Computed values

delta-Pd2Al3 (P-3m1), (0001) surface, 20.9 Å film
functional: DFT (PBE)
mean nearest-neighbour (NN) spacing: 2.552 Å
extent of the slab's atomic coordinates along the surface normal: 19.08 Å
minimum atomic pair distance r_min: 2.504 Å

(0001)-oriented Ga3Pt2 surface (P-3m1), 15.8 Å film
functional: r2SCAN meta-GGA
specific surface energy: 1.22 J/m²

Ag3Tl (Fm-3m)
functional: DFT (PBEsol)
average volume per atom: 18.6 Å³/atom

(100)-oriented CdSb2 surface (Pna2_1), 5.7 Å film
functional: DFT (PBE)
specific surface energy: 0.19 J/m²

ordered WGe0.5Si1.5 (Amm2)
functional: DFT (PBE)
formation energy: -0.21 eV atom⁻¹

Pt (Fm-3m), Zn substituting for Pt, 1 in 27
functional: r2SCAN meta-GGA
electronic DOS in a window of about ±0.4 eV centered on the Fermi energy: 1.299 states/eV per atom

zinc-blende BP (F-43m)
functional: vdW-DF-C09
average volume per atom: 11.9 Å³/atom
measured: volume 11.68 Å³/atom (diffraction)

(010)-oriented ordered GaP0.5As0.25Sb0.25 surface (Cm), 4.0 Å film
functional: DFT-LDA
ionisation energy: 5.37 eV